Simulation summary

Calculations on a Te dopant on a S site in tetragonal ordered KNaS₀.₅Se₀.₅ (P4mm) (1 in 4) with HSE12 yield a calculated widest gap near the Fermi level of 3.307 eV and a calculated gap between filled and empty levels of 3.307 eV.
With hybrid DFT (HSE06), we obtain for Ge3Bi10Se2Te21 (Cm) (middle pair) a calculated widest gap near the Fermi level of 0.808 eV and a calculated gap between filled and empty levels of 0.808 eV.
With HSE06+D3(BJ), we obtain for neutral antisite B on the Be sublattice (site 1 of 2) in rhombohedral Be₂H₄BNO₃F₂ (R3) (52-atom cell) a calculated widest gap near the Fermi level of 7.864 eV and a calculated gap between filled and empty levels of 0.000 eV. Experiment gives undoped Be2H4BNO3F2 (R32) an optical gap of 8.12 eV (UV absorption edge).
With hybrid DFT (HSE06), we obtain for t-LaNbO₄ a calculated widest gap near the Fermi level of 5.883 eV and a calculated gap between filled and empty levels of 5.883 eV. In experiments on LaNbO4 (C2/c), the optical gap is 4.35 eV (from a fit that allows for excitons, at an unstated temperature, by diffuse reflectance, on a powder).
Calculations on an I dopant on a S site (site 1 of 6) in monoclinic ordered Cd₀.₁₂₅Zn₀.₈₇₅S₀.₇₅Se₀.₂₅ (Cm) (1 in 12) with DFT (r2SCAN) (remark: doubtful: the cell, or its vacuum, may be too small for this result) yield a calculated widest gap near the Fermi level of 1.701 eV.
Calculations on a Si dopant on an O site (site 1 of 2) in trirutile MgTa₂O₆ (1 in 24) with DSH yield a calculated widest gap near the Fermi level of 2.805 eV and a calculated gap between filled and empty levels of 2.191 eV. Experiment gives undoped MgTa2O6 (P42/mnm) a band gap of 4.28 eV (absorption edge in optical transmission).
With r2SCAN+rVV10, we obtain for a Si dopant on an Al site in monoclinic La₂FeAlO₆ (C2/m) (1 in 4) (remark: not the ground state) a calculated widest gap near the Fermi level of 1.134 eV and a calculated gap between filled and empty levels of 0.000 eV.
Calculations on a neutral missing Cd atom in monoclinic CdI₃ (C2) (32-atom cell) with DD-r2SCANH yield a calculated widest gap near the Fermi level of 2.276 eV and a calculated gap between filled and empty levels of 2.276 eV.
Calculations on a Ge dopant on a Si site (site 1 of 2) in monoclinic SiS₂ (C2) (1 in 16) with DD-r2SCANH yield a calculated widest gap near the Fermi level of 4.009 eV and a calculated gap between filled and empty levels of 4.009 eV.
Calculations on monoclinic ordered HfSe₁.₂₅Te₀.₇₅ (Pm) with HSE06+D3(BJ) yield a calculated widest gap near the Fermi level of 0.338 eV and a calculated gap between filled and empty levels of 0.338 eV.
With hybrid DFT (HSE06), we obtain for an Ag dopant on a Cd site in rhombohedral CdGaSbSe (R3m) (25% Ag) a calculated widest gap near the Fermi level of 0.785 eV and a calculated gap between filled and empty levels of 0.000 eV.
Calculations on a Sb dopant on a Si site in tetragonal Ag₄SiO₄ (P4₂/n) (1 in 4) with MGGAC (remark: doubtful) yield a calculated widest gap near the Fermi level of 0.502 eV.